DFT results

With r²SCAN+rVV10, we obtain for CaLa4Y3Se8 in R-3m a formation energy of -2.19 eV/atom.

With DFT (r2SCAN), we obtain for Ba3Ga4Al2 in C2/m an interband ε2 (0.5 eV) of 37, an interband ε2 (0.75 eV) of 20, an interband ε2 (1 eV) of 18, an interband ε2 (1.25 eV) of 19, an interband ε2 (1.5 eV) of 16 and an interband ε2 (2 eV) of 16.

With r²SCAN+U, we obtain for CuNiCrO4 in Imma a bulk modulus of 190 GPa.

With r²SCAN+U, we obtain for Ca4Ti4O11 in P1 a mean Bader charge (Ca) of 1.58 e, a mean Bader charge (Ti) of 2.14 e and a mean Bader charge (O) of -1.35 e.

With r²SCAN+rVV10 shifted to the HSE06 gap, we obtain for ZrP2O6F2 in P-3m1 a refractive index at 589 nm (across c) of 1.67 and a refractive index at 589 nm (along c) of 1.59.

With DFT (r2SCAN), we obtain for Rh6PtAl in C2/m a volume of 13.9 Å³/atom.

With DFT (r2SCAN), we obtain for Nb4VRu in P4/mmm a states at the Fermi level of 0.83 per eV per atom.

With DFT (r2SCAN), we obtain for TiBe3 in R-3m a plasma frequency of 3.53 eV, a rms Fermi velocity of 3.84 ×10⁵ m/s, a resistivity times mean free path of 16.6 ×10⁻¹⁶ Ω m², a lowest plasma frequency of 3.44 eV, a highest plasma frequency of 3.58 eV and a resistivity times mean free path along best axis of 16.0 ×10⁻¹⁶ Ω m².

With hybrid DFT (HSE06), we obtain for AgAlCr4Se8 in F-43m a computed least direct gap of 1.40 eV.

Calculations on BaSrPd2As2 in P-3m1 with r²SCAN+rVV10 yield a bulk modulus of 71 GPa.

Calculations on LiSrInAs2 in C2/m with r²SCAN+rVV10 yield a mean electron effective mass of 0.12 m_e.

With r²SCAN+rVV10, we obtain for La8SnSb3Te4 in R-3m a mean Bader charge (La) of 1.55 e, a mean Bader charge (Sn) of -1.81 e, a mean Bader charge (Sb) of -1.70 e and a mean Bader charge (Te) of -1.38 e.

With DFT (r2SCAN), we obtain for La2MgSi2 in P4/mbm a mean Bader basin volume (La) of 24.8 Å³, a mean Bader basin volume (Mg) of 15.4 Å³ and a mean Bader basin volume (Si) of 31.3 Å³.

With r²SCAN shifted to the HSE06 gap, we obtain for RbPbScF6 in Imma a refractive index at long wavelengths of 1.56, an electronic permittivity of 2.44, a refractive index at 589 nm of 1.58, a birefringence at long wavelengths of 0.038, a birefringence at 589 nm of 0.042 and a Abbe number of 46.

Calculations on potassium nickel trichloride (KNiCl3) in P6_3/mmc with r²SCAN+U yield a volume of 24.1 Å³/atom. In the lab, KNiCl3 (P63cm) shows a volume of 23.80 Å³/atom (diffraction).

Calculations on Mg2AgGa in P4/mmm with DFT (r2SCAN) yield a reflectance (450 nm) of 66 %, a reflectance (550 nm) of 82 %, a reflectance (633 nm) of 85 % and a reflectance (650 nm) of 85 %.